Computed values

When KCuO [I41/acd] is calculated with HSE, the volume is 19.9 Å³/atom. When KCuO (I-4m2) is measured, the volume is 19.82 Å³/atom (diffraction).
When TiPbGe₄O₁₂ [P-31m] is calculated with r²SCAN+rVV10, the volume is 10.1 Å³/atom.
We ran r²SCAN+rVV10 on ordered Rb₀.₇₅Na₀.₁₂₅Li₀.₁₂₅Si [P2₁3] (spin-unpolarized) and found that its volume is 32.5 Å³/atom.
When AlNiO₂ [C2/m] is calculated with r²SCAN, the volume is 9.8 Å³/atom.
When Sc3Ti2Ge3 [Pnma] is calculated with r²SCAN, the volume is 18.9 Å³/atom.
When Ni₃GeTe₂ [R3m] (spin-unpolarized) is calculated with r²SCAN, the volume is 18.9 Å³/atom.
When Hf4Zr8C8S5 [P-6m2] is calculated with r²SCAN, the volume is 14.8 Å³/atom.
When CuYCaAs₂ [P6₃mc] is calculated with r²SCAN, the volume is 21.9 Å³/atom.
We ran r²SCAN+rVV10 on Mg₁₆GeTe₁₈ [P3] and found that its volume is 33.6 Å³/atom.
We ran r²SCAN on Rh₂Zr₃LiN [Fd-3m] and found that its volume is 15.3 Å³/atom.
When Ni11Ge2BTe3 [Amm2] is calculated with r²SCAN, the volume is 15.1 Å³/atom.
When Cu₃NiCa₆Li₂As₆ [P-62m] is calculated with BEEF-vdW, the volume is 20.8 Å³/atom.
When Ba₄NaSiS₄ [I-4] is calculated with r²SCAN, the volume is 31.7 Å³/atom.
We ran HSE on ZnCN₂ [I-42d] and found that its volume is 7.6 Å³/atom.
We ran r²SCAN+U on OsCeRa₂O₆ [Fm-3m] and found that its volume is 15.6 Å³/atom.
When CuO [P42/mmc] is calculated with r²SCAN, the volume is 10.8 Å³/atom. When CuO (C2/c) is measured, the volume is 10.13 Å³/atom (diffraction).
We ran r²SCAN on SnZn₁₀Mg₉Te₂₀ [I-4] and found that its volume is 31.6 Å³/atom.
We ran r²SCAN on NaLiSiB3 [P-3m1] and found that its volume is 13.9 Å³/atom.
When Zr2MnAl3 [P63/mmc] is calculated with r²SCAN, the volume is 17.5 Å³/atom.
When Ni₉O₁₄ [P-1] is calculated with r²SCAN+U, the volume is 10.2 Å³/atom.
When AgSbO₃ [Fd-3m] is calculated with r²SCAN, the volume is 13.5 Å³/atom. As measured, it has a volume of 13.44 Å³/atom (298 K, diffraction).
We ran HSE on CsHTe [Pnna] and found that its volume is 34.9 Å³/atom.
When La₃O₇ [C2/m] is calculated with r²SCAN, the volume is 16.4 Å³/atom.
We ran r²SCAN on Al₃Ga₃₂CdN₃₆ [P3m1] and found that its volume is 11.4 Å³/atom.